Calculated properties

We ran PW91 on Si (Pm$\bar{3}$m, no. 221) (at 10 GPa) and found that its computed electronic band gap is 0.0 eV. Experimentally, Si (diamond cubic, Fd-3m) at ambient pressure has a band gap of 1.12 eV (300 K, absorptance spectroscopy with Tauc analysis).